Simulation summary

When the monoclinic AgPd6Mn2 (100) surface (#12) (d_slab = 16.4 Å) is calculated with DFT-r2SCAN (remark: not the ground state), the magnetic moment per atom is 1.09 μB per atom.
We ran HISS on the (11-20) surface of HNiOCl (P63mc) (8.3 Å film) and found that its magnetic moment per atom is 0.50 μB per atom.
When perovskite scandium chromite is calculated with DFT-PBEsol (remark: not the ground state), the magnetic moment per atom is 0.60 μB per atom.
When a 2D sheet of monoclinic CuPdBr6 (#12) (number of layers: 1) is calculated with r²SCAN+rVV10, the magnetic moment per atom is 0.12 μB per atom.
We ran DFT-r2SCAN on the cubic FeRuTiGe (110) surface (#216) (d_slab = 6.2 Å) (remark: doubtful) and found that its magnetic moment per atom is 0.39 μB per atom.
We ran r²SCAN+rVV10 on the trigonal NiPdCo6 (11-20) surface (#156) (d_slab = 6.3 Å) and found that its magnetic moment per atom is 1.58 μB per atom.
When the (110) surface of Fe2Ni3Cu (P4/mmm) (5.3 Å film) is calculated with N12, the magnetic moment per atom is 1.17 μB per atom.
We ran HSE12s on trigonal CuMnLi14O9 (#143) and found that its magnetic moment per atom is 0.24 μB per atom.
We ran DFT-HSE06 on monoclinic IrSrBa2O6 (#12) and found that its magnetic moment per atom is 0.30 μB per atom.
We ran DFT-HSE06 on the (001) surface of FeNb2O6 (C2/m) (11.9 Å film) and found that its magnetic moment per atom is 0.44 μB per atom.
We ran DFT-PBEsol on tetragonal Co3PtIr2 (#123) and found that its magnetic moment per atom is 0.59 μB per atom.
We ran DFT-HSE06 on the orthorhombic Mn2MoB4 (100) surface (#71) (d_slab = 4.5 Å) and found that its magnetic moment per atom is 0.81 μB per atom.
When the orthorhombic CoMnO4 (110) surface (#74) (d_slab = 6.0 Å) is calculated with r²SCAN+rVV10, the magnetic moment per atom is 0.89 μB per atom.
When the cubic CoLaSrH6 (110) surface (#216) (d_slab = 10.3 Å) is calculated with DFT-PBEsol, the magnetic moment per atom is 0.08 μB per atom.
We ran BEEF-vdW on the (10-10) surface of CmCl3 (P63/m) (6.4 Å film) and found that its magnetic moment per atom is 1.75 μB per atom.
When triclinic Ni2Pt2Fe3 (#2) is calculated with HSE03 (remark: doubtful: the cells may be in different spin or electronic states, so their differences needn't come from the stated change), the magnetic moment per atom is 1.69 μB per atom.
When the monoclinic Pt4Co3Fe2 (001) surface (#12) (d_slab = 22.5 Å) is calculated with EV93, the magnetic moment per atom is 1.45 μB per atom.
We ran DFT-r2SCAN on TaCo2Al (Fm-3m) and found that its magnetic moment per atom is 0.50 μB per atom. Experiment gives TaCo2Al (Fm-3m) a saturation moment per atom of 0.375 μB.
We ran rVV10 on a 2D sheet of monoclinic VMgI4 (#10) (number of layers: 1) and found that its magnetic moment per atom is 0.50 μB per atom.
We ran DFT-PBEsol on the (0001) surface of La3Co3Bi (P63/m) (8.5 Å film) and found that its magnetic moment per atom is 0.00 μB per atom.
When the (11-20) surface of Ba2RhNi (R3m) (4.2 Å film) is calculated with DFT-HSE06, the magnetic moment per atom is 0.23 μB per atom.
When Mn12Si3Ge (Pm-3m) is calculated with DFT-HSE06 (remark: doubtful: the run may have ended in a false, metastable or unconverged electronic or spin state), the magnetic moment per atom is 0.75 μB per atom.
When tetragonal Fe4Ge (#87) is calculated with DFT-r2SCAN, the magnetic moment per atom is 1.95 μB per atom.
When MgMnCu2S4 (I-42m) is calculated with DFT-r2SCAN, the magnetic moment per atom is 0.38 μB per atom.
We ran BEEF-vdW on the (100) surface of BaMnFeP2 (I-4m2) (7.6 Å film) and found that its magnetic moment per atom is 0.84 μB per atom.
We ran DFT-r2SCAN on a 2D sheet of tetragonal WFeO4Cl (#129) (2-layer slab) (remark: not the ground state) and found that its magnetic moment per atom is 0.71 μB per atom.
When monoclinic CuAgCo (#12) is calculated with vdW-DF2, the magnetic moment per atom is 0.50 μB per atom.
We ran DFT-HSE06 on the trigonal CoV2BaO8 (10-10) surface (#147) (d_slab = 8.9 Å) and found that its magnetic moment per atom is 0.25 μB per atom.
When a (100) thin film of GaY2Si2 (approximately 8 Å thick, indexed in the ordered unit cell, with Tb on the outermost Y sites) is calculated with DFT-PBEsol, the magnetic moment per atom is 1.19 μB per atom.
We ran DFT-PBEsol on the cubic CoRuMnSi (110) surface (#216) (d_slab = 8.1 Å) and found that its magnetic moment per atom is 0.93 μB per atom.
We ran BEEF-vdW on the monoclinic NiFeSe4 (001) surface (#14) (d_slab = 11.5 Å) and found that its magnetic moment per atom is 0.05 μB per atom.
We ran optPBE-vdW on a (10-11) thin film of Fe2BaH6 (approximately 9 Å thick, indexed in the ordered unit cell, with Cl on the outermost H sites) (remark: doubtful: the cells may differ in a second way, such as a distortion that only some of them made, so their differences needn't come from the stated change) and found that its magnetic moment per atom is 0.54 μB per atom.